{"compound": "Zn3O4", "space_group": "#227", "method": "PBE", "calculated band gap [eV]": 0.00}
{"compound": "SnSi3Ge4", "space_group": "#24", "method": "GFN1-xTB (tight binding)", "volume [Å³/atom]": 24.1}
{"compound": "Sr3GeSe", "space_group": "#156", "method": "PBE", "remark": "doubtful: the gap is so narrow that the bands may be inverted", "mean electron effective mass [m_e]": 0.15}
{"compound": "AgNaNiF4", "space_group": "#107", "method": "vdW-DF-cx", "remark": "doubtful: it includes the strain energy of another functional's geometry", "formation energy [eV/atom]": -1.80}
{"compound": "HfZrS4", "space_group": "#156", "method": "LDA+SOC", "calculated band gap [eV]": 0.83}
{"compound": "Bi3TiAl2O9", "space_group": "P4/mmm", "system": "at 12 GPa", "method": "LDA", "volume [Å³/atom]": 10.4}
{"compound": "BiInS2Te", "space_group": "Imm2", "method": "PBE+D3(BJ)", "calculated band gap [eV]": 1.25}
{"compound": "BAl2As2Sb", "space_group": "P3m1", "method": "PET-OMat-S (machine-learned potential)", "volume [Å³/atom]": 22.4}
{"compound": "CoNi2WO6", "space_group": "#146", "system": "at 2 GPa", "method": "PBE", "volume [Å³/atom]": 10.3}
{"compound": "chalcopyrite ZnSnAs2", "space_group": "#122", "method": "PET-OMat-S (machine-learned potential)", "lowest optical phonon at the zone centre (negative if imaginary) [cm⁻¹]": 56.66}
{"compound": "KTaO2S", "space_group": "#123", "system": "at 10 GPa", "method": "SevenNet-l3i5 (machine-learned potential)", "volume [Å³/atom]": 15.2}
{"compound": "Sr2PdZnO4", "space_group": "#123", "method": "LDA", "volume [Å³/atom]": 16.3}
{"compound": "BAlP2", "space_group": "P-4m2", "method": "PBEsol", "elastic constant C33 [GPa]": 238.0, "elastic constant C44 [GPa]": 87.59}
{"compound": "Cd4S3Se", "space_group": "Amm2", "method": "PET-OMat-S (machine-learned potential)", "volume [Å³/atom]": 27.1}
{"compound": "PbHg3Se2Te2", "space_group": "#6", "method": "PBE", "formation energy [eV/atom]": -0.20}
{"compound": "antifluorite Mg2Sn", "space_group": "#225", "method": "PBEsol", "bulk modulus [GPa]": 44, "observed": "bulk modulus = 41.66 GPa (298 K, adiabatic)"}
{"compound": "cubic K3Bi", "system": "+2% uniaxial deformation along [110]", "method": "LDA", "volume [Å³/atom]": 36.0, "observed": "unstrained K3Bi (P63/mmc): volume = 45.17 Å³/atom (diffraction)"}
{"compound": "ferroelectric LiTaO3", "space_group": "#161", "method": "HSE06@PBE", "calculated band gap [eV]": 5.66, "observed": "band gap = 4.53 eV (powder, diffuse reflectance)"}
{"compound": "TiFe2Co2Ni7", "space_group": "#115", "system": "using the MnFe2Co2Ni7 cell parameters", "method": "MS2", "net magnetic moment [μB/atom]": 1.05}
{"compound": "InGa3Al2N6", "space_group": "Cm", "method": "HSE06@PBE", "calculated band gap [eV]": 2.86}
{"compound": "ZnTe", "space_group": "#156", "method": "SevenNet-l3i5 (machine-learned potential)", "volume [Å³/atom]": 29.6, "observed": "ZnTe (F-43m): volume = 28.08 Å³/atom (diffraction)"}
{"compound": "CuAlCl4", "space_group": "#65", "method": "LAK", "remark": "doubtful: it includes the strain energy of another functional's geometry", "formation energy [eV/atom]": -1.37}
{"compound": "Sr2RuSnO6", "space_group": "#123", "system": "at 2 GPa", "method": "PBE", "remark": "not the ground state", "density of states within about 0.2 eV of the Fermi level [states/eV per atom]": 0.306}
{"compound": "ZrSiGe2", "space_group": "P3m1", "method": "MACE-MPA-0 (machine-learned potential)", "remark": "without LO-TO splitting", "highest zone-center phonon frequency [cm-1]": 332}